## Zn2SeS (space group P3m1)
PW91 results
hole effective mass (harmonic mean over directions): 0.334 m0

## GeO2 (space group Cc), -1.5% biaxial strain in the (001) plane
DFT (PBE) results
lattice constant a: 5.120 Å
length of lattice vector b: 8.897 Å
c lattice constant: 8.700 Å
density: 3.508 g/cm^3
mean NN distance: 1.759 Å
shortest Ge nearest-neighbour distance: 1.754 Å
lab value: unstrained GeO2 (amorphous): density 3600 kg/m³

## trigonal MgZn5O6 (space group #156)
HSE06@PBE results
calculated minimum direct energy gap: 2.698 eV

## α-CaF2, ε_[110] = -1.5%, uniaxial
DFT (r2SCAN) results
average volume per atom: 13.4 Å^3/atom
lab value: unstrained CaF2 (Fm-3m): volume 13.59 Å³/atom (298 K, diffraction)

## rhombohedral BiTiO3 (space group #160)
PET-OMat-S (machine-learned potential) results
average volume per atom: 13.0 Å^3/atom

## rock-salt RbI (space group Fm-3m), at 1 GPa
DFT (PBE) results
average volume per atom: 48.4 Å^3/atom
lab value: RbI (Fm-3m) at ambient pressure: volume 49.21 Å³/atom (diffraction)

## Ru5Pt3 (space group P-6m2), +1.6% biaxial strain in the (0001) plane
DFT (r2SCAN) results
average volume per atom: 14.5 Å^3/atom

## HfW2TiO8 (space group P2/m), -2.4% biaxial strain in the (001) plane
PET-OMat-S (machine-learned potential) results
remark: doubtful: it relaxed to a cell whose proportions differ from the given one's by over 8%
E(ε) − E(0): 11.50 meV per atom
average of the two in-plane principal stresses (tension taken as positive): -6.229 GPa

## monoclinic SnGeSb2Te5 (space group #8), ε_[001] = -1%, uniaxial
HSE03 results
calculated bandgap: 0.00 eV

## orthorhombic Sc2Mo4Al3C3 (space group #63), ε_biax = -1.6% in the (001) plane
SevenNet-0 (machine-learned potential) results
E(ε) − E(0): 4.662 meV per atom
average of the two in-plane principal stresses (tension taken as positive): -3.267 GPa

## Al4As3P (space group P-43m)
DFT (PBEsol) results
calculated minimum direct energy gap: 1.220 eV

## YNi4Al (space group P-6m2), +2% biaxial strain in the (10-10) plane
DFT (PBE) results
c lattice constant: 3.942 Å
density: 6.632 g/cm^3
mean NN distance: 2.511 Å
shortest Al nearest-neighbour distance: 2.439 Å
maximum first-shell Al–neighbour separation r_max: 2.481 Å
strain component in the direction normal to (10-10): -1.682 %